1. BaS2SeY2 in C2/m: r2SCAN mean atomic volume 25 Å3/atom
2. NbCrTe5 in P21/m: PET-OMat-S (machine-learned potential) mean atomic volume 28 Å3/atom
3. AlBaGa6InSr in Imm2: PBEsol mean atomic volume 23 Å3/atom
4. Cu4S6SnZr in Cm: PBEsol (remark: doubtful: it relaxed to a cell whose proportions differ from the given one's by over 8%) mean atomic volume 20 Å3/atom
5. Ti3W4 in R-3m: PET-OMAD-S (machine-learned potential) mean atomic volume 16 Å3/atom
6. Cl6H3KNa2 in C2/m: PET-OMAD-S (machine-learned potential) mean atomic volume 25 Å3/atom
7. Al4CuPdSc2 in Amm2: MACE-MPA-0 (machine-learned potential) mean atomic volume 17 Å3/atom
8. Hg2SeTe in I-42m: PET-OMAD-S (machine-learned potential) mean atomic volume 32 Å3/atom
9. MnAl in Pm-3m: rSCAN (remark: doubtful) mean atomic volume 14 Å3/atom
10. NbRhAs2 in Pnma: PBEsol mean atomic volume 16 Å3/atom
11. N2Ti5V3 in I4/mmm: HSE06 mean atomic volume 13 Å3/atom
12. CsKSr2Bi2 in P4mm: HSE06 mean atomic volume 49 Å3/atom
13. fergusonite YNbO4 in C2/c: SevenNet-0 (machine-learned potential) mean atomic volume 13 Å3/atom [experiment: volume = 12.36 Å³/atom (diffraction)]
14. BaMg5Pt2 in Immm: r2SCAN mean atomic volume 24 Å3/atom
15. Co4MoNi2W in Cmmm: mBEEF mean atomic volume 11 Å3/atom
16. Mg2HfGeO6 in R3: r2SCAN mean atomic volume 10 Å3/atom
17. Cu2La4O in I4/mmm: PBEsol mean atomic volume 25 Å3/atom
18. YPdAs in Pnma: r2SCAN mean atomic volume 19 Å3/atom
19. InGa3Al2Te6 in Cm: rev-vdW-DF2 mean atomic volume 32 Å3/atom
20. alpha-rubidium azide: PBEsol mean atomic volume 18 Å3/atom
21. Fe3N2 in Pnma: r2SCAN (remark: doubtful) mean atomic volume 9 Å3/atom
22. KNb3O9Rb2 in P3m1: AM05 mean atomic volume 13 Å3/atom
23. Zr3Sc5Fe2Co6 in C2: PBEsol (remark: doubtful: it relaxed to a cell whose proportions differ from the given one's by over 8%) mean atomic volume 15 Å3/atom
24. Al3FeMn2 in P4/mmm: SevenNet-0 (machine-learned potential) mean atomic volume 12 Å3/atom
25. Au4K4S7Se in Imm2: HSE06 mean atomic volume 26 Å3/atom
26. OTi6 in Cmmm: SevenNet-l3i5 (machine-learned potential) mean atomic volume 15 Å3/atom [experiment: OTi6 (P-31m): volume = 15.43 Å³/atom (diffraction)]
27. MoV12W in P-1: PBEsol mean atomic volume 13 Å3/atom
28. CuInPt2 in P4/mmm: r2SCAN mean atomic volume 15 Å3/atom
29. In4GaAs5 in I-4m2: HSE06 mean atomic volume 27 Å3/atom
30. Au3Bi2Na2Rb in R-3m: r2SCAN mean atomic volume 28 Å3/atom
31. Ti3WNi2 in P4/mmm: PBEsol mean atomic volume 14 Å3/atom
32. F4HgNa2 in C2/m: PET-MAD-S 1.6 (machine-learned potential) mean atomic volume 15 Å3/atom